Calculated properties

compound & space group & theory & volume per atom [Å³/atom] & observed \\
\hline
YAgSi & P-62m & DFT (r2SCAN) & 20 & - \\
SrCeN$_2$ & R$\bar{3}$m & DFT (r2SCAN) & 17 & volume 17.00 Å³/atom (diffraction) \\
NaYGa$_2$Br$_6$ & P2$_1$/c & DFT (r2SCAN) & 31 & - \\
PaCoB$_4$ & Cmmm & DFT-PBE & 10 & - \\
strontium zinc oxide & Pnma & DFT (r2SCAN) & 14 & volume 13.90 Å³/atom (diffraction) \\
TlSmSe$_2$ & R$\bar{3}$m & r2SCAN+rVV10 & 30 & - \\
L21 ScNi$_2$Sn & - & DFT (r2SCAN) & 15 & volume 15.10 Å³/atom (diffraction) \\
CuS & R-3m & DFT (r2SCAN) & 17 & CuS (P63/mmc): volume 16.82 Å³/atom (55 K, diffraction) \\
TiPtIn & F$\bar{4}$3m & r2SCAN+rVV10 & 20 & - \\
Cr3Si-type Mo$_3$Sn & - & DFT-PBEsol & 16 & - \\
Y10Mg11Ga12O44 & P-1 & DFT (r2SCAN) & 12 & - \\
ThCr2Si2-type LuIr$_2$Si$_2$ & I4/mmm & r2SCAN+rVV10 & 16 & - \\